{"compound": "zinc-blende InAs", "space_group": "F-43m", "method": "rev-vdW-DF2", "elastic constant C33 [GPa]": 72.3, "elastic constant C44 [GPa]": 33.5, "elastic constant C66 [GPa]": 33.5, "expt.": "C44 39.6 GPa (single crystal, 300 K)"}
{"compound": "half-Heusler titanium nickel tin", "method": "optB88-vdW", "lattice constant a [Å]": 5.935, "expt.": "a = 5.931 Å (half-Heusler, synchrotron powder XRD)"}
{"compound": "phenakite (beryllium silicate)", "method": "SCAN", "isotropic shear modulus [GPa]": 105, "isotropic Young's modulus [GPa]": 267, "isotropic Poisson's ratio": 0.267, "elastic constant C11 [GPa]": 336, "elastic constant C12 [GPa]": 140, "elastic constant C13 [GPa]": 91.3, "expt.": "shear modulus 98.9 GPa (phenacite, single crystal, 298 K, isotropic average), C11 341.9 GPa (phenacite, single crystal, 298 K), C12 148 GPa, C13 136 GPa (phenacite, single crystal, 298 K)"}
{"compound": "silver niobium oxide (AgNbO₃)", "space_group": "Pbcm, #57", "method": "HSE06+D3", "calculated least direct gap [eV]": 3.22, "expt.": "band gap 2.8 eV (polycrystal, UV-vis absorption)"}
{"compound": "C1b NiMnSb", "method": "BEEF-vdW", "net magnetic moment [μB/atom]": 1.3, "expt.": "saturation moment per atom 1.33 μB (C1_b half-Heusler)"}
{"compound": "Nb₂Mn₄O₉", "space_group": "P-3c1, #165", "method": "r2SCANh", "lattice constant a [Å]": 5.294, "lattice constant c [Å]": 14.266, "expt.": "a = 5.326, c = 14.307 Å (synchrotron powder X-ray diffraction)"}
{"compound": "monoclinic CDP", "space_group": "P2₁/m, #11", "method": "r2SCAN+D3", "longitudinal speed of sound [km/s]": 3.48, "transverse speed of sound [km/s]": 1.84, "Debye temperature [K]": 242}
{"compound": "zinc blende cadmium selenide", "space_group": "F-43m, #216", "method": "DFT-PBEsol", "elastic constant C33 [GPa]": 63.8, "elastic constant C44 [GPa]": 22.5, "elastic constant C66 [GPa]": 22.5}
{"compound": "orthorhombic PdTi martensite", "method": "DFT-PBE", "volume [Å³/atom]": 16, "expt.": "PdTi (Pm-3m): volume 16.08 Å³/atom (diffraction)"}
{"compound": "diyttrium carbide electride", "method": "SCAN", "net magnetic moment [μB/atom]": 0.1}
{"compound": "D024 Pd₃Hf", "method": "revPBE", "volume [Å³/atom]": 16, "expt.": "volume 15.57 Å³/atom (diffraction)"}
{"compound": "Heusler SnVFe₂", "method": "DFT-PBE", "lattice constant a [Å]": 6.017, "expt.": "a = 5.959 Å (diffraction)"}
{"compound": "monteponite (cadmium(II) oxide)", "method": "B3LYP", "Debye temperature [K]": 350, "expt.": "Debye temperature 255 K (NaCl structure, diffraction, neutral-atom scattering factors, X-ray Debye-Waller factors)"}
{"compound": "L21 MnCo₂Ge", "method": "DFT-r2SCAN", "net magnetic moment [μB/atom]": 1.3, "expt.": "saturation moment per atom 1.28 μB (L21, spontaneous magnetisation at 4.2 or 5 K)"}
{"compound": "sphalerite zinc telluride", "method": "LAK", "longitudinal speed of sound [km/s]": 3.86, "transverse speed of sound [km/s]": 2.16, "Debye temperature [K]": 227, "expt.": "longitudinal speed of sound 3.8 km/s (298 K), Debye temperature 223 K"}
{"compound": "rhodium triantimonide (RhSb₃)", "space_group": "Im-3, #204", "method": "optB86b-vdW", "isotropic shear modulus [GPa]": 53.4, "isotropic Young's modulus [GPa]": 135, "isotropic Poisson's ratio": 0.259, "elastic constant C11 [GPa]": 181, "elastic constant C12 [GPa]": 49.0, "elastic constant C13 [GPa]": 49.0}